DFT results

| formula | symmetry | system | theory | remark | calculated minimum direct band gap [eV] | measured |
|---|---|---|---|---|---|---|
| příbramite (CuSbSe2) | - | - | hybrid DFT (HSE06) | - | 1.262 | - |
| LaPtBi | F-43m, #216 | constrained to the DyPtBi lattice | DFT-PBE | doubtful: the gap is so narrow that the bands may be crossed or inverted | 0.050 | - |
| Zn4SSe2Te | P3m1, #156 | - | DFT-PBEsol | - | 0.348 | - |
| Ag2PbSnTe4 | I-4, #82 | biaxial ε_∥ = +1.6%, (001) plane | DFT (r2SCAN) | - | 0.812 | - |
| HfSe2 | P4_2/nmc, #137 | - | SCAN | - | 0.486 | HfSe2 (1T, P-3m1): smallest direct gap = 2.02 eV (reflectivity) |
| Al5InN6 | P4/mmm, #123 | - | BLYP | - | 3.488 | - |
| SnSiO4 | Cmmm | on the lattice of GeSiO4 | HSEsol | - | 5.480 | - |
| rock-salt BaTe | - | -2.4% strain applied along the [001] axis | DFT-PBEsol | - | 1.868 | - |